DFT results

| formula | symmetry | case | measured | method | remark | result |
|---|---|---|---|---|---|---|
| Ti2GeAsTe2 | P-4m2 | - | - | r2SCAN+D3(BJ) | - | ρ 6.501 g cm⁻³; average nearest-neighbour interatomic distance 2.712 Å; length of lattice vector a 3.644 Å; cell parameter along the c axis 9.592 Å; ⟨d⟩ from the Ge site to its 8 NNs 2.628 Å |
| Zr2SnN | R3m | - | - | r²SCAN | - | ρ 7.569 g cm⁻³; average nearest-neighbour interatomic distance 2.477 Å; length of lattice vector a 3.291 Å; cell parameter along the c axis 22.12 Å; ⟨d⟩ from the Zr site to its 3 NNs 2.285 Å |
| tetragonal Sc2RuCo | #123 | - | - | r²SCAN | - | ρ 6.615 g cm⁻³; average nearest-neighbour interatomic distance 2.726 Å; length of lattice vector a 3.159 Å; cell parameter along the c axis 6.287 Å; ⟨d⟩ from the Co site to its 8 NNs 2.720 Å |
| TiIrMgAl | F-43m | - | - | r²SCAN | - | ρ 8.067 g cm⁻³; average nearest-neighbour interatomic distance 2.691 Å; length of lattice vector a 6.214 Å; ⟨d⟩ from the Mg site to its 8 NNs 2.691 Å |
| monoclinic CaAsO2Cl | #11 | - | - | r²SCAN | - | ρ 3.384 g cm⁻³; average nearest-neighbour interatomic distance 2.095 Å; length of lattice vector a 6.488 Å; lattice constant b 4.017 Å; cell parameter along the c axis 7.104 Å; β (conventional cell) 104.7 ° |
| orthorhombic Ca2Cu2Sn | #65 | - | - | PBEsol | - | ρ 5.050 g cm⁻³; average nearest-neighbour interatomic distance 2.749 Å; length of lattice vector a 4.216 Å; lattice constant b 13.96 Å; cell parameter along the c axis 3.643 Å; ⟨d⟩ from the Ca site to its 6 NNs 2.968 Å |
| monoclinic PdPt3S4 | #12 | - | - | PBEsol | - | ρ 10.24 g cm⁻³; average nearest-neighbour interatomic distance 2.367 Å; length of lattice vector a 11.90 Å; lattice constant b 3.409 Å; cell parameter along the c axis 6.639 Å; β (conventional cell) 99.24 ° |
| orthorhombic Ca2Au3Ga | #25 | - | - | PBEsol | - | ρ 9.591 g cm⁻³; average nearest-neighbour interatomic distance 2.759 Å; length of lattice vector a 3.512 Å; lattice constant b 4.558 Å; cell parameter along the c axis 8.011 Å; ⟨d⟩ from the Ca site to its 12 NNs 3.185 Å |
| cubic BaSrMnTeO6 | #216 | - | - | HSE06 | not the ground state | ρ 6.210 g cm⁻³; average nearest-neighbour interatomic distance 2.134 Å; length of lattice vector a 8.136 Å; mean bond length at the Ba site for 12-fold coordination 2.879 Å; mean bond length at the Sr site for 12-fold coordination 2.879 Å |
| rhombohedral Hg2Zn3S2Te3 | #160 | - | - | r²SCAN | - | ρ 6.321 g cm⁻³; average nearest-neighbour interatomic distance 2.554 Å; length of lattice vector a 4.259 Å; cell parameter along the c axis 52.40 Å; ⟨d⟩ from the Hg site to its 4 NNs 2.682 Å |
| tetragonal NaAlO2 | #122 | - | NaAlO2 (β, Pna21): density 2.693 g/cm³ | r²SCAN | - | ρ 2.807 g cm⁻³; average nearest-neighbour interatomic distance 1.909 Å; length of lattice vector a 5.025 Å; cell parameter along the c axis 7.680 Å; ⟨d⟩ from the Al site to its 4 NNs 1.763 Å |
| rhombohedral Ca2CdWO6 | #146 | - | - | r²SCAN | - | ρ 5.979 g cm⁻³; average nearest-neighbour interatomic distance 2.029 Å; length of lattice vector a 5.637 Å; cell parameter along the c axis 14.30 Å; ⟨d⟩ from the W site to its 6 NNs 1.929 Å |
| rhombohedral InFBrI | #160 | - | - | HSE06+D3 | - | ρ 5.588 g cm⁻³; average nearest-neighbour interatomic distance 2.648 Å; length of lattice vector a 3.979 Å; cell parameter along the c axis 22.14 Å; ⟨d⟩ from the In site to its 3 NNs 2.298 Å |
| half-Heusler TiCoSb | - | +0.75% biaxial strain in the (001) plane | - | PBEsol | - | ρ 7.633 g cm⁻³; average nearest-neighbour interatomic distance 2.528 Å; shortest Ti–neighbor distance in the first coordination shell 2.528 Å; d_max from Ti to its first coordination shell 2.528 Å; perpendicular strain ε_⊥ along the (001) normal -0.474 % |
| wurtzite GaN | - | - | density 6.1 g/cm³ (298 K), a = 3.19, c = 5.177 Å (hexagonal, polycrystal, powder X-ray diffraction) | r²SCAN | - | ρ 6.114 g cm⁻³; average nearest-neighbour interatomic distance 1.946 Å; length of lattice vector a 3.183 Å; cell parameter along the c axis 5.184 Å; mean bond length at the Ga site for 4-fold coordination 1.947 Å |
| monoclinic Mg2CdZnTe4 | #8 | - | - | HSE06 | - | ρ 4.642 g cm⁻³; average nearest-neighbour interatomic distance 2.738 Å; length of lattice vector a 16.79 Å; lattice constant b 4.524 Å; cell parameter along the c axis 7.846 Å; β (conventional cell) 117.8 ° |
| SnSi3O8 | Immm | - | - | r²SCAN | - | ρ 5.171 g cm⁻³; average nearest-neighbour interatomic distance 1.797 Å; length of lattice vector a 5.635 Å; lattice constant b 6.039 Å; cell parameter along the c axis 6.246 Å; ⟨d⟩ from the Si site to its 6 NNs 1.813 Å |
| tetragonal Rb2ZnCl4 | #139 | - | - | HSE06 | - | ρ 3.083 g cm⁻³; average nearest-neighbour interatomic distance 2.709 Å; length of lattice vector a 5.049 Å; cell parameter along the c axis 15.98 Å; mean first-shell distance at the Cl site 2.488 Å |
| tetragonal BaZn2Si2 | #139 | - | a = 4.5, c = 10.2 Å | PBEsol | - | ρ 5.459 g cm⁻³; average nearest-neighbour interatomic distance 2.664 Å; length of lattice vector a 4.443 Å; cell parameter along the c axis 9.995 Å; ⟨d⟩ from the Zn site to its 4 NNs 2.569 Å |
| Sc6Bi3SbTe2 | C2 | - | - | r²SCAN | - | ρ 6.698 g cm⁻³; average nearest-neighbour interatomic distance 2.941 Å; length of lattice vector a 7.284 Å; lattice constant b 12.62 Å; cell parameter along the c axis 7.284 Å; β (conventional cell) 109.4 ° |
| Li2ZnBr2Cl2 | Cmm2 | - | - | r²SCAN | - | ρ 2.939 g cm⁻³; average nearest-neighbour interatomic distance 2.348 Å; length of lattice vector a 7.993 Å; lattice constant b 8.257 Å; cell parameter along the c axis 5.307 Å; mean bond length at the Br site for 3-fold coordination 2.500 Å |
| SrSF | C2/m | - | - | HSE06 | - | ρ 3.860 g cm⁻³; average nearest-neighbour interatomic distance 2.354 Å; length of lattice vector a 5.751 Å; lattice constant b 5.784 Å; cell parameter along the c axis 7.406 Å; β (conventional cell) 104.4 ° |
| tetragonal Sc4HfNbCo6 | #139 | - | - | r²SCAN | - | ρ 7.188 g cm⁻³; average nearest-neighbour interatomic distance 2.681 Å; length of lattice vector a 4.432 Å; cell parameter along the c axis 18.93 Å; ⟨d⟩ from the Nb site to its 8 NNs 2.651 Å |
| hexagonal Ta2GeB | #194 | - | - | r²SCAN | - | ρ 12.60 g cm⁻³; average nearest-neighbour interatomic distance 2.368 Å; length of lattice vector a 3.285 Å; cell parameter along the c axis 12.57 Å; ⟨d⟩ from the Ge site to its 12 NNs 2.990 Å |
| orthorhombic Li2Ni4As3P | #38 | - | - | PBEsol | - | ρ 5.830 g cm⁻³; average nearest-neighbour interatomic distance 2.372 Å; length of lattice vector a 5.557 Å; lattice constant b 5.366 Å; cell parameter along the c axis 9.637 Å; mean bond length at the P site for 5-fold coordination 2.220 Å |
| tetragonal NaNbO3 | #99 | - | NaNbO3 (orthorhombic, Pbcm): density 4.55 g/cm³ | r²SCAN | - | ρ 4.364 g cm⁻³; average nearest-neighbour interatomic distance 2.028 Å; length of lattice vector a 3.916 Å; cell parameter along the c axis 4.067 Å; ⟨d⟩ from the Na site to its 12 NNs 2.824 Å |
| La2Se3 | P-3m1 | - | La2Se3 (cubic, I-43d): density 6.15 g/cm³ (theoretical density) | r²SCAN | - | ρ 5.617 g cm⁻³; average nearest-neighbour interatomic distance 3.002 Å; length of lattice vector a 4.835 Å; cell parameter along the c axis 7.517 Å; mean first-shell distance at the Se site 3.112 Å |
| tetragonal AgYPd2 | #123 | - | - | r²SCAN | - | ρ 9.209 g cm⁻³; average nearest-neighbour interatomic distance 2.883 Å; length of lattice vector a 3.517 Å; cell parameter along the c axis 5.971 Å; ⟨d⟩ from the Ag site to its 8 NNs 2.870 Å |
| Na2Li2Ca4SbAsP2 | Pm | - | - | HSE06 | - | ρ 2.501 g cm⁻³; average nearest-neighbour interatomic distance 2.853 Å; length of lattice vector a 6.833 Å; lattice constant b 4.821 Å; cell parameter along the c axis 9.648 Å; β (conventional cell) 90.22 ° |
| B2 LuHg | - | - | a = 3.607 Å (CsCl type, 298 K) | PBEsol | - | ρ 13.45 g cm⁻³; average nearest-neighbour interatomic distance 3.111 Å; length of lattice vector a 3.592 Å; ⟨d⟩ from the Lu site to its 8 NNs 3.111 Å |
| Tl2HSeBr | P21/m | - | - | r²SCAN | - | ρ 6.654 g cm⁻³; average nearest-neighbour interatomic distance 2.458 Å; length of lattice vector a 6.595 Å; cell parameter along the c axis 9.407 Å; β (conventional cell) 108.9 °; mean nearest-neighbour distance of Se 1.472 Å |
| Cd2Zn2SeS3 | C2 | - | - | HSE06 | - | ρ 4.721 g cm⁻³; average nearest-neighbour interatomic distance 2.418 Å; length of lattice vector a 12.66 Å; lattice constant b 5.739 Å; cell parameter along the c axis 5.744 Å; β (conventional cell) 116.6 ° |